Computed values

At the DFT (LDA) level, a neutral Hg-on-Te antisite in trigonal Hg3S2Te (P3m1, no. 156) (periodic cell with 24 atoms) shows a computed energy of the lowest unoccupied state relative to the highest occupied state of 0.000 eV.
According to MACE-MPA-0 (machine-learned potential), a (001)-oriented surface of tetragonal Al4Cu (I4/m, no. 87) (d_slab = 3.9 Å) has an E_surf of 0.86 J/m^2.
According to PBE0@PBE, a (010)-oriented surface of monoclinic HZO (HfZrO4) (Pc, no. 7) (d_slab = 5.2 Å) has a computed smallest valence-to-conduction band gap at the same k-point of 6.538 eV.
At the DFT-PBEsol level, the (11-20) surface of Ga2AlPAs2 (P3m1) (4.0 Å film) shows an avg. NN distance rNN of 2.349 angstrom, a geometric slab thickness excluding atomic radii of 2.580 angstrom and a min. internuclear distance of 2.283 angstrom.
At the PBE0@PBE level, monoclinic Al3As5Ga3P (Cm, no. 8) shows a computed energy gap of 2.68 eV.
At the DFT-r2SCAN level, W substituting for Mo in Na2MoO4 (Fd-3m) (1 in 4) shows a computed width of the largest electronic gap close to EF of 4.871 eV and a computed energy of the lowest unoccupied state relative to the highest occupied state of 4.871 eV. As measured, undoped Na2MoO4 (Fd-3m) has an optical gap of 4.57 eV (absorption edge from [F(R)hv]^2 plot, UV-Vis diffuse reflectance).
According to SevenNet-0 (machine-learned potential), monoclinic HfN6NbTa4 (Cm, no. 8) has an average volume per atom of 11.0 A^3/atom.
According to DFT-PBE, As substituting for Sb in ZrTiAl2Sb2 (F222) (12.5% As) has a DOS within ~0.4 eV of EF of 0.474 states/eV per atom.
At the DFT-r2SCAN level, trigonal Hg2Se5TeZn4 (P3m1, no. 156) shows an a-axis lattice constant of 4.148 angstrom and a unit-cell parameter c of 20.80 angstrom.
According to DFT-PBE, orthorhombic N2OTi2 (Cmc2_1, no. 36) has a computed smallest valence-to-conduction band gap at the same k-point of 2.202 eV.
According to PET-OMat-S (machine-learned potential), Ru2Ni3PtAl6 (Cm) has a transverse acoustic velocity vT in polycrystalline form of 3.080 km s⁻¹ and a Debye temperature from elastic constants of 436.4 K.
At the PBE0@PBE level, a (010)-oriented surface of alpha-lead fluoride (Pnma, no. 62) (d_slab = 9.6 Å) shows an E_vac − E_VBM of 7.52 eV.
According to PET-MAD-S 1.6+D3(BJ) (machine-learned potential), orthorhombic AsIn4P2Sb (Pmm2, no. 25) has a Debye temperature from elastic constants of 240.5 K.
At the HSE06@PBE level, a neutral S-on-Se antisite (site 2 of 7) in trigonal Mo2SSe7W2 (P3m1, no. 156) (periodic cell with 36 atoms) shows a computed width of the largest electronic gap close to EF of 1.083 eV and a computed energy of the lowest unoccupied state relative to the highest occupied state of 1.083 eV.
According to DFT-PBEsol, a (010)-oriented surface of orthorhombic TiW7 (Cmmm, no. 65) (d_slab = 6.7 Å) has an E_surf of 3.47 J/m^2.
According to DFT-PBEsol, the (110) surface of rutile SnO2 (P42/mnm) (6.8 Å film) has an avg. NN distance rNN of 2.014 angstrom, a geometric slab thickness excluding atomic radii of 6.390 angstrom and a min. internuclear distance of 1.982 angstrom.
According to DFT (LDA), a Ga substitutional on Sn (site 1 of 2) in orthorhombic GeO8Sn3 (Immm, no. 71) (1 out of 6) (remark: doubtful: it includes the strain energy of another functional's geometry) has an energy of substitution of 1.65 eV.
According to DFT-PBE, a (111)-oriented surface of L12 FeNi3 (Pm-3m, no. 221) (d_slab = 6.1 Å) has a work function of 5.00 eV.
At the vdW-DF-cx level, a freestanding sheet of orthorhombic BrGe2P (Pmn2_1, no. 31) (2-layer) shows a computed smallest valence-to-conduction band gap at the same k-point of 1.191 eV.
According to DFT-HSE06, a (010)-oriented surface of orthorhombic AsIn3Sb2 (Imm2, no. 44) (d_slab = 13.5 Å) has an E_vac − E_VBM of 4.95 eV.
According to HSE06@PBE, the (110) surface of zinc-blende GaP (F-43m) (3.9 Å film) has an E_vac − E_VBM of 6.07 eV. As measured, it has an ionisation energy of 6.01 eV ((110) face).
At the PET-MAD-S 1.6 (machine-learned potential) level, orthorhombic AlGa2NP2 (Imm2, no. 44) shows a ΔHf of -0.54 eV/atom.
At the PET-OMat-S (machine-learned potential) level, orthorhombic HfN2V (Pmmn, no. 59) shows an average volume per atom of 10.2 A^3/atom.
According to DFT-PBEsol, ilmenite-type zinc metastannate has a ΔHf of -1.61 eV/atom.